Computed values

When Cu2NBr (P-4m2, tetragonal) is calculated with PBE+D4, the theoretical Eg is 0.0 eV.
We ran PBEsol on Ru2CuNi (Pmmm, orthorhombic) and found that its V/N is 12 Å³ per atom.
We ran PBE+D3(BJ) on CdCl2-type NiCl2 (R-3m) (-1% biaxial strain in the (0001) plane) (remark: without LO-TO splitting) and found that its ω_max(Γ) is 264 cm^-1.
We ran LDA on CoAl2O4 (Fd-3m, cubic) (under uniaxial strain of -3.6% in the [110] direction) and found that its maximum site-projected spin moment is 2.424 μB, its strain-induced change in total energy is 10.35 meV/atom and its tension-positive uniaxial stress is -9.846 GPa. When unstrained CoAl2O4 (spinel, Fd-3m) is measured, the ordered moment is 1.9 μB (for Co, 3 K, neutron powder diffraction).
We ran r2SCAN on HfZrN2 (P-6m2, hexagonal) (under uniaxial strain of -1% in the [0001] direction) and found that its cell parameter a is 3.165 Å, its cell length c is 21.59 Å, its theoretical density is 10.55 g/cm^3, its ⟨dNN⟩ is 2.265 Å, its minimum distance from N to its nearest neighbors is 2.252 Å and its maximum distance from N to its first-shell neighbors is 2.291 Å.
We ran PET-OMAD-S (machine-learned potential) on AgAsO3 (C2/c) and found that its V/N is 14 Å³ per atom. In experiments on AgAsO3 (Pca21), the volume is 13.57 Å³/atom (diffraction).
When Ni3Au3Sn2 (Pm, monoclinic) is calculated with PBEsol, the mean density of states in a window of roughly ±0.2 eV centred on EF is 0.481 states/eV per atom.
We ran PBE on BaSrTi2O6 (P4/mmm, tetragonal) (under uniaxial strain of -1.5% in the [001] direction) and found that its lowest zone-centre optic mode frequency (negative when imaginary) is -196.2 cm^-1, its relative permittivity εr (electronic contribution, averaged over directions) is 6.528 and its long-wavelength index of refraction (isotropic average) is 2.555. When Ba0.5Sr0.5TiO3 (alloy, Pm-3m) is measured, the electronic permittivity is 5.37 (298 K, square of refractive index, film deposited at 0% OMR, refractive index squared) and the refractive index is 2.37 (film, at 600 nm, 298 K).
We ran PET-OMAD-S (machine-learned potential) on ScAgO3 (P63cm, hexagonal) (at 2 GPa) and found that its V/N is 12 Å³ per atom.
When VNb3S4Se4 (P-3m1, trigonal) is calculated with PBE+D3(BJ), the V/N is 19 Å³ per atom.
When NaCaNiF6 (P-31c, trigonal) is calculated with PBE+U, the V/N is 14 Å³ per atom.
When RuCo3Si8 (Cmmm) (-2.25% biaxial strain in the (001) plane) is calculated with PBEsol, the V/N is 13 Å³ per atom.